intermetallic Fe2CoNi in Imm2, no. 44, (100) facet, thickness t = 7.4 Å / r2SCAN (remark: doubtful: it includes the strain energy of another functional's geometry) / surface energy γ 2.2 J m-2
C4GeSi9 in Cm, no. 8, neutral Si vacancy defect (site 5 of 9), relative to the pure elements, supercell of 42 atoms / PBEsol / formation energy E_f 1.3 eV
beta-GaSe, ultrathin sheet, layer count 1 / MS2 / theoretical minimum direct band gap 2.572 eV; vs measured: bulk GaSe (P63/mmc): smallest direct gap = 1.97 eV (powder, diffuse reflectance)
L12 Au3Ni in Pm-3m, (111) surface, 4.6 Å film / PBE (remark: doubtful: it includes the strain energy of another functional's geometry) / surface energy γ 0.8 J m-2
ruthenium mercury silicide Ru2HgSi in P4/mmm, no. 123 / PBEsol / theoretical electronic band gap 0.0 eV
In3GaSe2S2 in P3m1 / PBEsol+D3(BJ) (remark: doubtful: it includes the strain energy of another functional's geometry) / enthalpy of mixing ΔH_mix from the P-6m2 end members In2SeS and Ga2SeS 25.39 meV/atom
tantalum molybdenum selenide TaMoSe4 in C2/m, no. 12, ultrathin sheet, layer count 1 / PBE+D3(BJ) / mean NN distance 2.560 Å / z_max − z_min of the atomic positions 3.355 Å / unit cell dimension a 3.367 Å / cell parameter along the b axis 5.838 Å
Ti2SeS2Te in P3m1 / PBE+D3(BJ) / mass per unit volume 4.866 g/cm3 / mean NN distance 2.502 Å / unit cell dimension a 3.413 Å / cell parameter along the c axis 12.39 Å / average bond length from Se to its 3 closest atoms 2.586 Å / average bond length from S to its 3 closest atoms 2.405 Å
CSi in P-6m2, no. 187, ultrathin sheet, 3-layer / GLLB-SC / theoretical minimum direct band gap 3.998 eV; vs measured: bulk CSi (cubic, F-43m): smallest direct gap = 6.0 eV (300 K)
cobalt tungsten phosphide CoWP in Pnma, no. 62 / PET-OMAD-S (machine-learned potential) / atomic volume 12 Å3/atom
NbSnS3Se in P3m1 / PBE+D3(BJ) / unit cell dimension a 3.546 Å / cell parameter along the c axis 11.62 Å
lanthanum yttrium niobium oxide LaYNb2O8 in C2, no. 5, Mo-for-Nb substitution (site 2 of 2), site fraction 1/4 / PBEsol / unit cell dimension a 7.105 Å / cell parameter along the b axis 11.15 Å / cell parameter along the c axis 5.102 Å / doped-site bond distance d_avg, averaged over the 4 nearest neighbours 1.868 Å / per-atom volume change ΔV/V_0 -0.195 %
MgZnO2 in P4/mmm / HSE06 / theoretical max. energy gap near E_F 3.444 eV / theoretical ε(lowest unoccupied) − ε(highest occupied) 3.444 eV; vs measured: Mg0.5Zn0.5O (alloy): band gap = 4.5 eV (film, metastable solid solution)
indium gallium phosphide In2GaP3 in P3m1, no. 156, neutral Ga vacancy defect, cell size N_atoms = 24 / r²SCAN+D3(BJ) / theoretical max. energy gap near E_F 1.071 eV / theoretical ε(lowest unoccupied) − ε(highest occupied) 0.000 eV
Mo2S3Se in Pmn21, no. 31, ultrathin sheet, layer count 1 / PBE+D3(BJ) / formation energy -0.8 eV per atom
BaPd2PAs in P4mm / SCAN (remark: doubtful) / DOS near E_F (about ±0.4 eV) 0.352 states/eV per atom